Computed values

Formula, Space group, Case, experiment, Method, Remark, Result
L12 PtNi3(111) slab, "Pm-3m, no. 221", film 6.3 angstroms in thickness, -, MEAM (force field), -, surface energy 1.61 J/m²
ordered GaTe0.5Se0.5, "R3m, no. 160", "nanosheet, 1L nanosheet", "GaTe0.5Se0.5 (alloy, monoclinic, C2/m): band gap = 1.8 eV (nanostructure, photoluminescence)", PBE+rVV10L, -, calculated band gap 1.22 eV
hexagonal close-packed Li(0001) slab, -, film 20.0 angstroms in thickness, "bulk Li (phase not stated): band gap = 0 eV (a metal, no gap)", revPBE, -, calculated band gap 0.00 eV
CoNiSi4, Fddd, -, -, DFT-PBE, -, density of states within about 0.4 eV of the Fermi level 0.203 states/eV per atom
D019 Ti3Sn, P63/mmc, "(0001) surface, 9.5 Å film", -, DFT-PBE, -, surface energy 1.53 J/m²
Cd1 S1 Se1 Zn1(11-20) slab, "R3m, no. 160", film 4.0 angstroms in thickness, -, DFT (r2SCAN), -, surface energy 0.28 J/m²
Ge1 Pb1 S3, -, "neutral V_{Pb} in a sheet, 20-atom supercell", -, DFT (r2SCAN), doubtful, electron affinity 5.44 eV
lonsdaleite (C), "P6_3/mmc, no. 194", "(10-11) surface, film thickness: 8.7 Å, termination: H", -, PET-OMAD-S (machine-learned potential), -, surface energy relative to the bulk and H2 molecules -0.997 J/m²
2H-GaAs, -, -, GaAs (F-43m): volume = 22.59 Å³/atom (diffraction), SevenNet-0 (machine-learned potential), -, volume 23.8 Å³ per atom
ilmenite-type ZnGeO3(11-20) slab, "R-3, no. 148", film 5.0 angstroms in thickness, -, DFT-PBE, -, surface energy 0.94 J/m²
3R-WS2, -, "nanosheet, number of layers: 2", "WS2 (R3m): optical gap = 2.12 eV (nanostructure, 1 layer, 12 K, reflection contrast)", PBE0, -, calculated band gap 2.60 eV
C1 N1 Ti2, "R-3m, no. 166", "neutral V_{Ti} (next to 3 C and 3 N), 32-atom cell, chemical potentials of the pure elements", -, RPBE, doubtful: it includes the strain energy of another functional's geometry, formation energy 5.41 eV
Al1 Pt6 Zn1, "P4/mmm, no. 123", "Ga_{Al}, 1 out of 4", -, PET-MAD-S 1.6 (machine-learned potential), -, substitution energy 1.05 eV
Re1 Si1 Zr1, "P-62m, no. 189", -, -, DFT-PBEsol, -, formation energy -0.82 eV per atom
Bi1 Li2 Nb1 O6, "R3, no. 146", "neutral V_{Li} (3-fold site), 40-atom cell, chemical potentials of the pure elements", -, DFT-PBE, -, formation energy 5.20 eV
ordered Ge0.5Si0.5O2(100) slab, "Cmmm, no. 65", film 9.2 angstroms in thickness, -, PBE0@PBE, -, calculated smallest direct gap 5.414 eV
As2 Au1 Co1(10-10) slab, "P-3m1, no. 164", film 13.3 angstroms in thickness, -, DFT-PBE, -, mean distance to the nearest neighbour 2.439 Å; distance between the film's outermost nuclei 11.81 Å; shortest distance between two atoms 2.312 Å
CsCl-type LiPb(110) slab, -, film 12.6 angstroms in thickness, -, DFT-PBE, -, surface energy 0.44 J/m²
Ga2 In2 Sr1(010) slab, "Imm2, no. 44", film 9.8 angstroms in thickness, -, DFT-PBE, -, work function 3.75 eV
Ga3 Pt2(0001) slab, "P-3m1, no. 164", film 5.2 angstroms in thickness, -, optB88-vdW, -, density of states within about 0.2 eV of the Fermi level 0.427 states/eV per atom
Cs2Na2PBr, P4mm, "Pb substituting for Na, 12.5% Pb", -, AM05, -, calculated widest gap near the Fermi level 0.290 eV; calculated gap between filled and empty levels 0.064 eV
C1 Ge2 Si1, "P3m1, no. 156", "Sb_{Ge} (next to 1 C), 1 out of 18", -, DFT-PBE, -, substitution energy 1.45 eV
TaS2, R-3m, "sheet, 4 layers", TaS2 (P63/mmc): work function = 5.6 eV, r2SCAN+D3(BJ), -, work function 5.10 eV
gray tin (Sn), -, "(110) surface, film thickness: 9.5 Å, termination: H", -, PET-OMat-S (machine-learned potential), -, surface energy relative to the bulk and H2 molecules 0.410 J/m²